Computed values

1. CuGaI4 (P-42c): r2SCAN+rVV10 calculated density 5.10 g/cm^3, decomposition energy ΔEd (compound minus competing phases) 13 meV per atom, atomization energy per atom 2.60 eV/atom
2. LaCuSeS (P21/c): r²SCAN formation energy per atom -1.64 eV/atom
3. KPtPb (P213): r²SCAN formation energy per atom -0.27 eV/atom
4. CaBeSi (P-6m2): r²SCAN net magnetic moment μ 0.00 μB per atom
5. LaCoGe3 (I4mm): r²SCAN G 59 GPa, Young's modulus 149 GPa
6. CuZnFe4O8 (Cm): r2SCAN+U formation energy per atom -1.53 eV/atom
7. YCu2BeSi (I4mm): GGA-PBE net magnetic moment μ 0.00 μB per atom
8. V3MoIr2B4 (Pmm2): r²SCAN B0 302 GPa
9. V2Ru3Ge2 (R3m): GGA-PBE net magnetic moment μ 0.00 μB per atom
10. NdRhAl4Si2 (P4/mmm): GGA-PBE formation energy per atom -0.58 eV/atom
11. Na4Cu3Cr6Se12 (P2/m): r2SCAN+rVV10 net magnetic moment μ 0.76 μB per atom
12. Mg2HfSe4 (Imma): r²SCAN average volume per atom 24.8 A^3/atom
13. Li2CO3 (Cmc21): HSE theoretical VBM–CBM gap 7.32 eV; vs experiment: Li2CO3 (C2/c): optical gap 7.5 eV (roughly, between 7.1 and 7.6 eV by the onset's assumed shape, at 295 K, by reflection electron energy loss spectroscopy)
14. MnVI5 (P-1): r2SCAN+U+rVV10 formation energy per atom -0.68 eV/atom
15. GeH2Br2 (C2/c): rev-vdW-DF2 calculated density 3.15 g/cm^3
16. Ti4CCl4 (P2/m): r2SCAN+D4 calculated density 3.68 g/cm^3, decomposition energy ΔEd (compound minus competing phases) 75 meV per atom, total density of states (TDOS) at EF 0.35 per eV per atom
17. ordered Rb0.75Na0.25BeAs (Cm): r2SCAN+rVV10 net magnetic moment μ 0.00 μB per atom
18. MnSb2O6 (P42/mnm): r²SCAN highest magnetic moment on any atom 4.08 μ_B, μ0M 0.00 T, abs(P(EF)) 0.0 %, energy by which FM order is favored over the best competing order -7 meV per magnetic atom; vs experiment: MnSb2O6 (P321): ordered moment 4.12 μB (for Mn, 6 K, neutron powder diffraction); MnSb2O6 (trigonal chiral layered, P321): saturation moment per atom 0.5444 μB (powder, in a saturating field, 2.4 K, pulsed-field magnetisation)
19. LiAc2TaO6 (P21/c): r²SCAN formation energy per atom -3.39 eV/atom
20. RaAgO2Br (Cmcm): r2SCAN+rVV10 calculated density 6.18 g/cm^3, decomposition energy ΔEd (compound minus competing phases) 30 meV per atom, atomization energy per atom 3.87 eV/atom
21. KCu2Sb2 (I4/mmm): r2SCAN+rVV10 theoretical VBM–CBM gap 0.00 eV
22. NaFeAlH6 (F-43m): r²SCAN weight fraction released as H2 in the first step 2.70 %
23. CsIn5S8 (C2/m): r²SCAN energy change ΔE on giving off solid S 1.02 eV/atom, mass of sulfur liberated in step 1 relative to initial sample mass 3.3 %
24. Pb2VTcO6 (P4/mbm): r²SCAN net magnetic moment μ 0.00 μB per atom